Calculated properties

At the vdW-DF3-opt2 level, titanium trisulfide (TiS3) [P21/m, no. 11] shows a lattice constant a of 4.958 Å, a lattice constant b of 3.388 Å, a lattice constant c of 8.747 Å and a cell angle β of 97.25 degrees. Experiment gives it a = 4.973, b = 3.405, c = 8.815 Å (powder XRD at room temperature, on the paper's own axes). According to HSE06+D3, lithium gallate (LiGaO2) [Pna21, no. 33] has an electronic permittivity of 2.99. Experimentally, it has an electronic permittivity of 3.017 (along c, ellipsometry). At the G0W0 from r2SCAN level, In6S7 [P21/m] (on the r2SCAN structure) shows a theoretical least direct gap of 1.07 eV. As measured, it has a band gap of 0.75 eV (intrinsic dark conductivity). According to PBEsol, sodium bromate (NaBrO3) [P213, no. 198] has a static dielectric constant of 6.4. Measurements on it find a static permittivity of 5.7 (298 K, at 1 kHz, constant stress). According to revPBE+D3, olivine-type lithium nickel phosphate (remark: D3 may have made this false) has a spin moment of Ni of 1.56 μB. Measurements on it find an ordered moment of 2.2 μB (for Ni, give or take 0.2, at 5 K, by neutron diffraction, on a single crystal). At the B3LYP level, zinc-blende AlAs [F-43m] shows a theoretical least direct gap of 2.94 eV. Measurements on AlAs (F-43m) find a smallest direct gap of 3.1 eV. According to revTPSS, Ba2YInSe5 [Cmc21, no. 36] has a formation energy of -1.75 eV per atom. According to optB86b-vdW, FeCr2O4 [Fd-3m] has a magnetic moment of 0.14 μB per atom. When it is measured, the saturation moment per atom is 0.12 μB (spinel, 4.2 K, at 10 kOe). At the AM05 level, ThRh3 [Pm-3m] shows a volume of 16.8 Å³ per atom. Experimentally, it has a volume of 18.17 Å³/atom (diffraction). According to r2SCAN, fangite (Tl3AsS4) has a formation energy of -0.39 eV per atom. At the revTPSS level, CeIn3 [Pm-3m, no. 221] shows a lattice constant a of 4.621 Å. Measurements on CeIn3 (Pm-3m) find a = 4.691 Å (diffraction). At the revPBE+D3 level, zinc bromide (ZnBr2) [I41/acd, no. 142] shows a theoretical band gap of 3.19 eV.